DFT results

Nb2VSe4 (C2/m), (010) surface, 3.4 Å film; HSE (remark: not the ground state); maximum atom-resolved spin moment: 2.504 μ_B
Cu2HfSe3 (P21/m), neutral Cu vacancy (9-fold site), 24-atom cell, from the pure elements; r2SCAN+D3(BJ)-ATM; formation enthalpy: -0.01 eV
Ni1 Pt1 Ru2 (R3m), (112̄0) surface plane, 6.7-Å-thick slab; SOGGA; DOS near EF (about ±0.2 eV): 1.455 states/eV per atom
Cl1 I2 Zr1 (Ama2), hafnium at the zirconium position (Hf_{Zr}), 1-in-8 replacement; r2SCAN+SOC; DOS near EF (about ±0.4 eV): 0.430 states/eV per atom
orthorhombic CuGeO₃, ruthenium at the germanium position (Ru_{Ge}), 25% Ru doping; r²SCAN (remark: not the ground state; doubtful: the moment doesn't fit the electron count, so bands are partly filled on this k-mesh); calculated energy of the lowest unoccupied state relative to the highest occupied state: 0.000 eV
Ca1 Ir2 Zr1 (P4/mmm), (110) surface plane, 11.4-Å-thick slab; r²SCAN; DOS near EF (about ±0.2 eV): 0.789 states/eV per atom
TaAs2 (I4/mmm), (110) surface, 9.6 Å film; optB88-vdW; DOS near EF (about ±0.2 eV): 0.348 states/eV per atom
Al5 Cu1 (Pmmm); GGA-PBEsol; volume per atom: 15.2 A^3/atom
Ge1 Pb4 Se5 (I4); GGA-PBEsol; hole effective mass (harmonic mean over directions): 0.311 m_0; Hill-averaged shear modulus GH: 24.55 GPa; E_VRH: 63.28 GPa; c11: 121.7 GPa; c12: 25.95 GPa
Cd5 Se2 Te3 (Imm2), neutral tellurium monovacancy (V_{Te}) (site 2 of 2), supercell of 30 atoms; HSE; calculated maximum gap around the Fermi energy: 1.645 eV; calculated energy of the lowest unoccupied state relative to the highest occupied state: 1.645 eV; vs measured: undoped CdSe0.4Te0.6 (alloy): band gap 1.32 eV (minimum of gap versus composition)
L10 FeNi (P4/mmm); EAM (force field); Hill-averaged shear modulus GH: 155.8 GPa; E_VRH: 406.1 GPa; Hill-averaged Poisson ratio: 0.303; longitudinal sound speed in the polycrystalline material: 7.741 km s⁻¹; shear sound speed (polycrystalline): 4.111 km s⁻¹; Debye characteristic temperature from elastic data: 628.3 K; vs measured: FeNi (alloy, Fm-3m): Debye temperature 419 K (from elastic constants, from low-temperature single-crystal elastic constants)
In5 Sr1 (P6/mmm), (101̄0) surface plane, 13.4-Å-thick slab; HSE (remark: doubtful: it includes the strain energy of another functional's geometry); E_surf: 0.67 J/m2
Au2 Mg1 Mn1 (Fm3̄m), (110) surface plane, 4.5-Å-thick slab; GGA-PBEsol; E_surf: 1.12 J/m2
Ga1 Pt2 Ti1 (P6₃/mmc), (101̄0) surface plane, 3.6-Å-thick slab; TASK; workfunction: 3.97 eV
C15 NbCr₂; rev-vdW-DF2; DOS near EF (about ±0.4 eV): 1.158 states/eV per atom
S1 Se5 Sn3 (P31m); PET-MAD-S 1.6+D3(BJ) (machine-learned potential); bulk modulus B: 37 GPa
Ge6 S1 Te5 (Pm), neutral tellurium monovacancy (V_{Te}) (site 4 of 5), 24-atom cell, chemical potentials of the pure elements; vdW-DF-cx (remark: doubtful: it includes the strain energy of another functional's geometry); formation enthalpy: 1.78 eV
Pt2NiCu3 (I41/amd); MACE-MPA-0 (machine-learned potential); Hill-averaged shear modulus GH: 57.25 GPa; E_VRH: 154.2 GPa; c11: 203.9 GPa; c12: 149.6 GPa; c13: 147.1 GPa; c33: 217.0 GPa
Co6 Nb1 Ni6 Ta1 W2 (Imm2); PET-OMat-S (machine-learned potential); bulk modulus B: 237 GPa
Co3 Ga2 V1 (P4/mmm), (101) surface plane, 10.4-Å-thick slab; DFT-LDA; workfunction: 4.54 eV
Pt1 Sr1 Zn1 (P4/nmm); PET-MAD-S 1.6 (machine-learned potential); lowest zone-center optical phonon frequency (negative if imaginary): 70.20 1/cm
Fe3 Ni2 (Pmna), (001) surface plane, 11.3-Å-thick slab; BEEF-vdW; net magnetization: 1.88 Bohr magnetons per atom
Br2 Yb1 (Pnnm), (010) surface plane, 10.1-Å-thick slab; HSE (remark: 4f levels left out); calculated band gap: 5.60 eV
In3 Pt2 Sr1 (Cmcm), (110) surface plane, 13.5-Å-thick slab; GGA-PBEsol; E_surf: 0.92 J/m2
Mo4S4SeTe3 (Cm), neutral Te-on-S antisite (site 2 of 4), 24-atom cell, from the pure elements; MACE-MPA-0+D3(BJ) (machine-learned potential); formation enthalpy: 1.16 eV
Au2 Ba1 In1 Sn1 (I4̄m2); GGA-PBEsol; DOS near EF (about ±0.2 eV): 0.473 states/eV per atom; Hill-averaged shear modulus GH: 23.23 GPa; E_VRH: 62.48 GPa; c11: 96.83 GPa; c12: 42.12 GPa; c13: 59.58 GPa
Al1 Mn1 Pd6 (P4/mmm), neutral manganese-on-palladium antisite defect (Mn_{Pd}) (next to 4 Mn and 8 Pd), 32-atom cell, chemical potentials of the pure elements; MACE-MPA-0 (machine-learned potential); formation enthalpy: -0.06 eV
Sr3PtSn3 (P-1); vdW-DF2; DOS near EF (about ±0.4 eV): 0.460 states/eV per atom
Ca1 N2 Sn1 (R3̄m), neutral lithium in an interstitial position (Liᵢ), 28-atom cell, chemical potentials of the pure elements; vdW-DF3-opt2; formation enthalpy: 2.86 eV
F6 Ge1 Sr1 (R3̄m); r²SCAN; calculated smallest valence-to-conduction band gap at the same k-point: 6.674 eV
Al4 Sc1 Y5 (P4/mmm); HSE; DOS near EF (about ±0.4 eV): 0.548 states/eV per atom
Sc5 Si3 (P6₃/mcm), lead at the silicon position (Pb_{Si}), 1-in-12 replacement; r2SCAN+rVV10+SOC (remark: doubtful: it includes the strain energy of another functional's geometry); substitution energy: 0.78 eV